{"formula": "rock-salt LaSe", "sg": "Fm-3m", "xc": "WC", "mean atomic volume [Å³ per atom]": 27.4, "experiment": "volume = 27.82 Å³/atom (diffraction)"}